DFT results

Q: What does DFT-PBE give for W2TeO9 in Cmmm, no. 65?
A: The atomic volume is 14.0 Å³/atom.

Q: What does MACE-MPA-0 (machine-learned potential) give for Pb2TeS in R-3m, no. 166?
A: The atomic volume is 31.3 Å³/atom.

Q: What does SevenNet-l3i5 (machine-learned potential) give for CoPd3Ni2Si3 in I-4m2, no. 119?
A: The atomic volume is 14.4 Å³/atom.

Q: What does DFT (LDA) give for NaCuI2 in R-3m?
A: The atomic volume is 25.6 Å³/atom.

Q: What does DFT-r2SCAN give for Pd4Se in P-421c?
A: The atomic volume is 15.9 Å³/atom.

Q: What does DFT-PBEsol give for SiCO4 in P2, no. 3 (+3% biaxial strain in the (001) plane)?
A: The atomic volume is 10.0 Å³/atom.

Q: What does MACE-MPA-0+D3(BJ) (machine-learned potential) give for cesium silver indium chloride double perovskite (-2% uniaxial strain along [111])?
A: The atomic volume is 29.1 Å³/atom.
Experiment gives unstrained Cs2AgInCl6 (Fm-3m) a volume of 28.68 Å³/atom (213 K, diffraction).

Task: estimate the rev-vdW-DF2 result for Fe2ZrSi2 in I4/mmm, no. 139.
Answer: atomic volume 13.7 Å³/atom